Calculated properties

| Crystal | Space group | System | measured | Theory | Remark | Result |
|---|---|---|---|---|---|---|
| Ba4Pt2AuZn | P-6m2 | +0.8% biaxial strain in the (11-20) plane | - | GGA-PBEsol | - | mean atomic volume 37.6 Å³ per atom |
| Nb<sub>16</sub>CuPt | Cmmm, orthorhombic | (010) plane strained biaxially by +2.4% | - | r2SCAN+D3(BJ) | - | mean atomic volume 17.5 Å³ per atom |
| Pb<sub>2</sub>HfSnO<sub>6</sub> | P4/mmm, tetragonal | - | - | HSE | - | strong-absorption onset (α = 10 μm⁻¹) 4.490 eV; reflectance (589 nm) 16.62 %; RI at 589 nm 2.376; extinction coefficient k at 589 nm 0.000; RI at 193 nm 2.341; extinction coefficient k at 193 nm 1.277 |
| Ru<sub>2</sub>FeAl | Fm-3m, cubic | (110) plane strained biaxially by -1.6% | - | HISS | not the ground state | calculated energy band gap 0.00 eV |
| zirconium dodecaboride | Fm-3m, cubic | (111) plane strained biaxially by -1.2% | unstrained ZrB12 (Fm-3m): highest zone-centre phonon 1090 cm⁻¹ (single crystal, polarised Raman scattering) | HSE | without LO-TO splitting | highest Γ-point phonon frequency 1164 cm^-1 |
| Cr<sub>6</sub>O | P-31m, trigonal | - | - | GGA-PBEsol | - | DOS within ~0.2 eV of E<sub>F</sub> 1.060 states/eV per atom; G<sub>H</sub> 59.84 GPa; modulus of elasticity (Hill average) 167.3 GPa; elastic tensor component C<sub>11</sub> 393.2 GPa; elastic tensor component C<sub>12</sub> 210.5 GPa; elastic tensor component C<sub>13</sub> 203.1 GPa |
| Ru<sub>2</sub>Al<sub>3</sub> | I4/mmm, tetragonal | ε_[100] = -0.75%, uniaxial | - | LDA | doubtful: the average over energy may be far from the value at the Fermi level itself, and can even change the other way | DOS within ~0.2 eV of E<sub>F</sub> 0.268 states/eV per atom |
| Nb<sub>8</sub>Mo<sub>6</sub>FeNi | Fmmm, orthorhombic | P = 12 GPa | - | r²SCAN | - | distance from nickel to the furthest atom in its first coordination sphere 3.157 Å; volumetric change -4.830 % |
| C<sub>30</sub>H<sub>10</sub>F<sub>6</sub>N<sub>2</sub>O<sub>4</sub>S<sub>2</sub> | P2<sub>1</sub>/c, monoclinic | P = 2 GPa | C30H10F6N2O4S2 (P21/c): a = 18.764, b = 4.777, c = 13.468 Å (single crystal, 296 K, single-crystal X-ray diffraction, on the paper's own axes) | r2SCAN+D3(BJ) | - | lattice constant a 17.23 Å; unit cell dimension b 4.764 Å; unit-cell parameter c 12.89 Å; density 2.013 g/cm³; average nearest-neighbor distance 1.244 Å; minimum first-shell distance around H 1.076 Å |
| C<sub>16</sub>H<sub>22</sub>O<sub>8</sub> | P-1, triclinic | P = 1 GPa | C16H22O8 (P-1) at ambient pressure: volume 9.77 Å³/atom (293 K, diffraction) | PET-OMat-S+D3(BJ) (machine-learned potential) | - | mean atomic volume 8.6 Å³ per atom |
| Ca<sub>3</sub>YPt<sub>4</sub> | I4/mmm, tetragonal | uniaxial [001] strain of +1.5%, laterally clamped | - | r²SCAN | - | average nearest-neighbor distance 2.993 Å; minimum first-shell distance around Ca 2.977 Å; distance from calcium to the furthest atom in its first coordination sphere 3.563 Å |
| C2CuN2Se2 | C2/m | - | - | r2SCAN+D3(BJ)-ATM | - | formation energy 0.43 eV per atom |
| GaAlPSb | P2/m, monoclinic | - | - | PET-OMAD-S (machine-learned potential) | - | bulk modulus B 54 GPa |
| InGa2Al3N6 | P3m1 | -0.75% biaxial strain in the (0001) plane | - | PBE0@PBE | - | calculated energy band gap 2.98 eV |
| CO2 | Fm-3m | - | - | HSE | - | calculated energy band gap 0.00 eV |
| ZnCoS<sub>2</sub> | P-4m2, tetragonal | - | - | vdW-DF2 | - | largest on-site spin moment 2.019 μB |
| Ta<sub>5</sub>Al | C2/m, monoclinic | - | - | PET-OMat-S (machine-learned potential) | - | lowest zone-centre optic mode frequency (negative when imaginary) 71.46 cm^-1 |
| LaCoO3 | Imma | - | - | r²SCAN | - | DOS within ~0.2 eV of E<sub>F</sub> 0.107 states/eV per atom; degree of spin polarisation around E<sub>F</sub> 94.97 %; largest on-site spin moment 1.929 μB |
| filled β-cristobalite-type CsTaN<sub>2</sub> | Fd-3m, cubic | - | - | GGA-PBEsol | doubtful | m<sub>h</sub>* (harmonic average over directions) 0.481 m0 |
| W3VSe3Te5 | P3m1 | - | - | r²SCAN | - | DOS within ~0.4 eV of E<sub>F</sub> 0.124 states/eV per atom; degree of spin polarisation around E<sub>F</sub> 22.45 %; largest on-site spin moment 1.190 μB |
| RbKH2S2O6 | P1 | +3% uniaxial strain along [001] | - | HSE | - | calculated energy band gap 6.43 eV |
| alpha-tetrathiafulvalene (C6H4S4) | P21/c | at 1 GPa | - | rVV10 | - | m<sub>h</sub>* (harmonic average over directions) 1.853 m0 |
| Zn<sub>7</sub>Cu | Fmmm, orthorhombic | - | - | MACE-MPA-0 (machine-learned potential) | - | G<sub>H</sub> 19.01 GPa; modulus of elasticity (Hill average) 52.38 GPa; Poisson's ratio (Voigt–Reuss–Hill average) 0.378; longitudinal wave velocity of the polycrystalline aggregate 3.573 km s⁻¹; transverse sound velocity v<sub>t</sub> of the polycrystalline aggregate 1.585 km s⁻¹; Debye temperature (elastic) 219.4 K |
| Pb<sub>2</sub>Zn<sub>4</sub>SSe<sub>5</sub> | P3m1, trigonal | - | - | HSE | - | calculated energy band gap 1.03 eV |